First-principles data

yttrium aluminum nitride YAlN2 [P3m1, no. 156], (11-20)-oriented surface, slab thickness = 3.4 Å
functional: PBE
valence band maximum below the vacuum level: 3.7 eV

barium strontium mercury arsenide BaSrHgAs2 [P3m1, no. 156], (11-20)-oriented surface, slab thickness = 6.9 Å
functional: PBEsol
valence band maximum below the vacuum level: 3.9 eV

HfSSe [P2_1/m, no. 11], 2D form, number of layers: 2
functional: LDA
valence band maximum below the vacuum level: 6.0 eV

ZrS2 (zirconium(IV) sulfide) [P2_1/c, no. 14], (001)-oriented surface, slab thickness = 6.2 Å
functional: HSE06@PBE
valence band maximum below the vacuum level: 7.0 eV
observed: ZrS2 (P-3m1): ionisation energy = 6.9 eV (single crystal, (001) face, photoemission threshold)

SiSn [Pmm2, no. 25], (100)-oriented surface, H-capped slab of thickness 14.9 Å
functional: PBE
valence band maximum below the vacuum level: 4.5 eV

ZnS [P42/mnm], (001) surface, 3.8 Å film
functional: HSE06@PBE
valence band maximum below the vacuum level: 7.3 eV
observed: ZnS (phase not stated): ionisation energy = 7.5 eV (photothreshold)

GaAlNP [P3m1], (11-20) surface, 7.0 Å film
functional: optB86b-vdW
valence band maximum below the vacuum level: 5.4 eV

In3GaSb4 [Cm], (010) surface, 11.6 Å film
functional: PBE
valence band maximum below the vacuum level: 4.5 eV

tin germanide SnGe [R-3m, no. 166], (11-20)-oriented surface, H-capped slab of thickness 8.8 Å
functional: PBE
valence band maximum below the vacuum level: 4.5 eV

zinc-blende gallium(III) nitride [F-43m, no. 216], (110)-oriented surface, slab thickness = 9.7 Å
functional: WC
valence band maximum below the vacuum level: 5.8 eV
observed: GaN (P63mc): ionisation energy = 7.5 eV (p-type; sum of electron affinity and band gap)

CuI (cuprous iodide) [P3m1, no. 156], 2D form, number of layers: 3
functional: HSE06
valence band maximum below the vacuum level: 5.6 eV
observed: CuI (F-43m): ionisation energy = 6 eV (photoemission threshold)

SnSb2Te4, 2D form
functional: r²SCAN
valence band maximum below the vacuum level: 4.8 eV

CdHgS2 [R3m], (11-20) surface, 8.4 Å film
functional: PBE
valence band maximum below the vacuum level: 5.8 eV

rock-salt zinc(II) oxide [Fm-3m, no. 225], (110)-oriented surface, slab thickness = 6.0 Å
functional: PBEsol+D3(BJ)
valence band maximum below the vacuum level: 5.3 eV
observed: ZnO (P63mc): ionisation energy = 7.4 eV

Al2B3N5 [C2, no. 5], (100)-oriented surface, slab thickness = 9.4 Å
functional: HSE06@PBE
valence band maximum below the vacuum level: 6.5 eV

aluminum scandium nitride AlSc2N3 [I4/mmm, no. 139], (001)-oriented surface, slab thickness = 13.1 Å
functional: r²SCAN+rVV10
valence band maximum below the vacuum level: 3.2 eV

LiGaS2 (lithium gallium sulfide) [P-3m1, no. 164], (10-10)-oriented surface, slab thickness = 12.2 Å
functional: PW91
valence band maximum below the vacuum level: 6.3 eV

gallium aluminum phosphide Ga2AlP3 [P3m1, no. 156], (11-20)-oriented surface, slab thickness = 3.8 Å
functional: HSE06@PBE
valence band maximum below the vacuum level: 6.2 eV

CsCl-type cesium auride, (110)-oriented surface, slab thickness = 15.5 Å
functional: PBE
valence band maximum below the vacuum level: 3.8 eV
observed: CsAu (Pm-3m): ionisation energy = 4 eV (photoemission threshold)

InAs (indium(III) arsenide), slab cut parallel to the (110) plane, approximately 9 Å thick
functional: PBE0@PBE
valence band maximum below the vacuum level: 5.6 eV

ScGaN2 [P3m1], (11-20) surface, 10.1 Å film
functional: PBE
valence band maximum below the vacuum level: 4.1 eV

half-Heusler TiPtGe [F-43m, no. 216], (110)-oriented surface, slab thickness = 12.5 Å
functional: PBEsol
valence band maximum below the vacuum level: 4.4 eV

Cs2FI [P4/mbm, no. 127], (100)-oriented surface, slab thickness = 8.7 Å
functional: vdW-DF-C09
valence band maximum below the vacuum level: 3.1 eV

KCaCO3F [P-6m2, no. 187], (11-20)-oriented surface, slab thickness = 5.2 Å
functional: PBE
valence band maximum below the vacuum level: 5.6 eV